We ran HSE06 hybrid DFT on Al substituting for Mg in wurtzite MgTe in P63mc (1 in 18) and found that its computed largest gap near E_F is 2.131 eV, its computed energy separation between the highest filled and lowest empty states is 0.062 eV and its largest atomic spin magnetic moment is 0.175 μB. Experimentally, undoped MgTe (β, wurtzite, P63mc) has a band gap of 3.49 eV (direct). When neutral As on the B site (As(B)) (next to 6 B) in boron subarsenide (B6As) (calculated in a cell of 28 atoms) is calculated with GGA-PBE, the computed largest gap near E_F is 1.028 eV and the computed energy separation between the highest filled and lowest empty states is 0.000 eV. In experiments on undoped B6As (R-3m), the band gap is 3.47 eV. When Zn substituting for In (site 2 of 2) in In2BAlN4 in I-4 (1 in 10) is calculated with HSE06+D3(BJ), the computed largest gap near E_F is 1.911 eV, the computed energy separation between the highest filled and lowest empty states is 0.273 eV and the largest atomic spin magnetic moment is 0.122 μB. We ran HSEsol on a Cd substitutional on Ga (Cd(Ga)) (site 3 of 6) in a sheet of Ga6SeS5 (site fraction 1/18) and found that its computed largest gap near E_F is 2.194 eV, its computed energy separation between the highest filled and lowest empty states is 0.811 eV and its largest atomic spin magnetic moment is 0.176 μB. We ran GGA-PBE on a N substitutional on O (N(O)) (site 2 of 4) in BaSrTi2O6 in Amm2, No. 38 (doped with 16.7% nitrogen) and found that its computed largest gap near E_F is 1.030 eV and its computed energy separation between the highest filled and lowest empty states is 0.000 eV. When Ba0.5Sr0.5TiO3 (alloy, Pm-3m) is measured, the optical gap is 3.05 eV (film, spin-coated at 5500 rpm on Si(100), annealed 850 C, reflectance Tauc plot). When MgScGaO4 in R3m, No. 160 is calculated with GGA-PBEsol, the computed largest gap near E_F is 3.411 eV and the computed energy separation between the highest filled and lowest empty states is 3.411 eV. We ran PBE+D3(BJ) on a Cl substitutional on Se (Cl(Se)) in BiSbSeTe2 in P-1, No. 2 (site fraction 1/6) and found that its computed largest gap near E_F is 0.320 eV and its computed energy separation between the highest filled and lowest empty states is 0.000 eV. When As substituting for P (site 1 of 2) in Mg3P2 in Ia-3 (1 in 16) is calculated with revTPSS, the computed largest gap near E_F is 1.520 eV and the computed energy separation between the highest filled and lowest empty states is 1.520 eV. In the lab, undoped Mg3P2 (Ia-3) shows a band gap of 1.6 eV (approximate value). When a 2D sheet of Sb4Se3Te3 is calculated with HSEsol, the computed largest gap near E_F is 0.925 eV and the computed energy separation between the highest filled and lowest empty states is 0.925 eV. We ran r2SCAN meta-GGA on a neutral O vacancy (site 2 of 8) in Ge2SnSiO8 in P1 (36-atom cell) and found that its computed largest gap near E_F is 3.866 eV and its computed energy separation between the highest filled and lowest empty states is 3.866 eV. We ran HSEsol on a neutral O interstitial in BiInO3 in R32 (30-atom cell) and found that its computed largest gap near E_F is 1.554 eV and its computed energy separation between the highest filled and lowest empty states is 0.203 eV. We ran GGA-PBEsol on Al6PAs5 in Cm and found that its computed largest gap near E_F is 1.262 eV and its computed energy separation between the highest filled and lowest empty states is 1.262 eV. When Al substituting for Zn in Cd3ZnS4 in P-43m (1 in 4) is calculated with GGA-PBE, the computed largest gap near E_F is 1.212 eV and the computed energy separation between the highest filled and lowest empty states is 0.000 eV. When a neutral Al monovacancy (V(Al)) in Cu2AlGaO4 in P-3m1, No. 164 (calculated in a cell of 32 atoms) is calculated with GGA-PBE, the computed largest gap near E_F is 0.830 eV and the computed energy separation between the highest filled and lowest empty states is 0.000 eV. As measured, undoped CuAl0.5Ga0.5O2 (alloy, R-3m) has a band gap of 2.84 eV (optical absorption). When GaAl2N3 in P3m1 is calculated with HSE06@PBE, the computed largest gap near E_F is 4.094 eV and the computed energy separation between the highest filled and lowest empty states is 4.094 eV. In the lab, GaAl2N3 (alloy, P63mc) shows a band gap of 4.87 eV (film, optical transmittance and reflectance). When Cd3ZnSeTe3 in R3m is calculated with HSEsol, the computed largest gap near E_F is 1.100 eV and the computed energy separation between the highest filled and lowest empty states is 1.100 eV.